Q: What does PET-MAD-S 1.6 (machine-learned potential) give for tetragonal Zr2Ag intermetallic in I4/mmm?
A: The atomic volume is 21.4 A^3/atom.
As measured, it has a volume of 21.08 Å³/atom (diffraction).

Task: estimate the DFT-PBE result for rhombohedral Na2Sr6BiSbO12 in R-3.
Answer: atomic volume 15.4 A^3/atom

Q: What does DFT-PBEsol give for tetragonal Ga4Al4PNSb6 in I-42m?
A: The atomic volume is 25.0 A^3/atom.

Task: estimate the DFT (LDA) result for tetragonal K2TaNbO6 (potassium tantalum niobium oxide) in P4/mmm.
Answer: atomic volume 12.4 A^3/atom

Task: estimate the rev-vdW-DF2 result for monoclinic MnNiP2S6 in C2.
Answer: atomic volume 19.1 A^3/atom

Task: estimate the SevenNet-l3i5+D3(BJ) (machine-learned potential) result for orthorhombic Sb4Se3S3 in Pmn21.
Answer: atomic volume 25.1 A^3/atom

Q: What does DFT-r2SCAN give for monoclinic InGaS3 (indium gallium sulfide) in C2/m?
A: The atomic volume is 21.8 A^3/atom.

Q: What does DFT-r2SCAN give for Zr6MnTe2 in P-62m (remark: doubtful)?
A: The atomic volume is 21.6 A^3/atom.